DFT (PBE) predicts that gamma′-Co₃Ta (at 3 GPa) has a volume of 11.9 Å³/atom. As measured, Co3Ta (Pm-3m) at ambient pressure has a volume of 12.36 Å³/atom (diffraction).
PBE+U predicts that orthorhombic MnLaSi₂O₇ (space group Cmme, no. 67) has a net magnetic moment of 0.00 μB/atom.